Calculated properties

- Si₂Sn (P-3m1): GFN1-xTB (tight binding) bulk modulus B0 67 GPa
- AlAs₂Ga₂Sb (Cm): PET-OMat-S (machine-learned potential) bulk modulus B0 56 GPa
- AgCo₇O₈ (R-3m): PET-OMat-S (machine-learned potential) (remark: doubtful: it relaxed to a cell whose proportions differ from the given one's by over 8%) bulk modulus B0 159 GPa
- Ge₃N₈Si₃ (R3): PET-MAD-S 1.6 (machine-learned potential) bulk modulus B0 244 GPa
- AlCuMn₄Se₈ (F-43m): PET-OMat-S (machine-learned potential) bulk modulus B0 66 GPa
- Al3PAs2 (P3m1): DFT (PBEsol) bulk modulus B0 77 GPa
- SeTeTi (P3m1): DFT-LDA bulk modulus B0 48 GPa
- rock salt CrN: PET-OMat-S (machine-learned potential) (remark: not the ground state) bulk modulus B0 200 GPa; vs measured: bulk modulus 257 GPa (powder, 300 K, synchrotron X-ray diffraction in a large-volume press)
- HfO₆Sr₂Zr (P4/mmm), at 6 GPa: DFT (PBEsol) bulk modulus B0 196 GPa
- CrMnO4 (P21/m): MACE-MPA-0 (machine-learned potential) bulk modulus B0 103 GPa
- HgS₂Zn (P3m1): PET-OMAD-S+D3(BJ) (machine-learned potential) bulk modulus B0 70 GPa
- Al₃P₂Sb (P3m1): DFT (PBEsol) bulk modulus B0 71 GPa
- CdO₄Zn₃ (Amm2): DFT (PBEsol) bulk modulus B0 119 GPa
- HfS₄Ti (P-3m1): PBE+D3(BJ) bulk modulus B0 43 GPa
- bcc Sb: r2SCAN+D4 bulk modulus B0 68 GPa; vs measured: Sb (R-3m): bulk modulus 36.9 GPa (piston displacement)
- PtSiV₆ (Pm-3): DFT (PBE) bulk modulus B0 210 GPa